Simulation summary

DFT-PBEsol gives orthorhombic VTaO4 (Cmmm) (remark: not the ground state) a largest local magnetic moment (spin contribution) of 1.311 μB.
DFT-HSE06 gives hexagonal barium vanadium sulfide (P63/mmc) a largest local magnetic moment (spin contribution) of 1.314 μB.
mBJ gives monoclinic cuprous chromite (C2/m) (under 20 GPa) a largest local magnetic moment (spin contribution) of 2.634 μB. In the lab, CuCrO2 (R-3m) shows an ordered moment of 2.8 μB (for Cr, give or take 0.2, the largest moment of an elliptical helix, at 5 K, by neutron diffraction, on a single crystal).
DFT-r2SCAN predicts that K2FeP2O7 (P-421m) has a largest local magnetic moment (spin contribution) of 3.630 μB.
DFT-PBE predicts that rhombohedral Mn2P2S3Se3 (R3) has a largest local magnetic moment (spin contribution) of 4.073 μB. Measurements on MnPS1.5Se1.5 (alloy, layered rhombohedral, MnPSe3 type, R-3) find an ordered moment of 4.37 μB (for Mn, 15 K, neutron magnetic PDF).
DFT-PBE predicts that MnZn3SeTe3 (Amm2) (at 4 GPa) has a largest local magnetic moment (spin contribution) of 4.071 μB.
DFT-r2SCAN gives monoclinic Mn2IrLi3O6 (C2/m) a largest local magnetic moment (spin contribution) of 3.900 μB.
DFT-r2SCAN gives monoclinic lead cobalt tungstate (C2/m) a largest local magnetic moment (spin contribution) of 2.690 μB.
DFT-PBEsol predicts that trigonal Cd4MnS5 (P3m1) has a largest local magnetic moment (spin contribution) of 4.228 μB.
PBE+U predicts that Cs3Fe2O4 (Cmcm) has a largest local magnetic moment (spin contribution) of 3.720 μB.
DFT-r2SCAN gives cubic Co5HgO8 (F-43m) a largest local magnetic moment (spin contribution) of 2.600 μB.
PBE+U gives triclinic Fe2BaP2O8 (P-1) a largest local magnetic moment (spin contribution) of 3.740 μB. Experimentally, Fe2BaP2O8 (R-3) has an ordered moment of 5 μB (for Fe, powder neutron diffraction).
DFT-HSE06 predicts that MgNiF4 (Cmmm) has a largest local magnetic moment (spin contribution) of 1.796 μB.
DFT-r2SCAN gives monoclinic V2Y5O12 (C2/m) a largest local magnetic moment (spin contribution) of 0.530 μB.
PW91 gives tetragonal NiCoBaAs2 (I-4m2) (remark: doubtful) a largest local magnetic moment (spin contribution) of 0.701 μB.
vdW-DF-cx predicts that monoclinic Ta2SnMnO8 (C2/m) (magnetic moments reversed on every other (010) plane) has a largest local magnetic moment (spin contribution) of 4.487 μB and an energy relative to the FM-initialized state of -9.02 meV per Mn atom.
DFT (LDA) gives monoclinic Ga2FeMnF10 (C2/m) ((001) in-plane biaxial strain of +3%) a largest local magnetic moment (spin contribution) of 4.663 μB.
PBE+U predicts that monoclinic CrNb2Mg2O8 (C2/c) has a largest local magnetic moment (spin contribution) of 3.670 μB.
PBE+U predicts that triclinic Al2FeO4F (P1) has a largest local magnetic moment (spin contribution) of 4.280 μB.
r2SCAN+rVV10 predicts that BiRuO3 (R3m) (on the lattice of BiAlO3) (remark: doubtful) has a largest local magnetic moment (spin contribution) of 0.788 μB.
PBE+U gives R-phase BFO (+3% biaxial (0001) strain at constant perpendicular cell length) a largest local magnetic moment (spin contribution) of 4.067 μB. Experiment gives unstrained BiFeO3 (R3c) an ordered moment of 3.8 μB (for Fe, approximate).
DFT-r2SCAN predicts that monoclinic Nb2ZrCoO8 (P2) has a largest local magnetic moment (spin contribution) of 2.700 μB.
rev-vdW-DF2 predicts that CdCl2-type nickel(II) chloride has a largest local magnetic moment (spin contribution) of 1.412 μB. Experimentally, it has an ordered moment of 2.11 μB (CdCl2 type, for Ni).
DFT-PBEsol gives orthorhombic WHfCo2O8 (Amm2) (remark: not the ground state) a largest local magnetic moment (spin contribution) of 2.871 μB.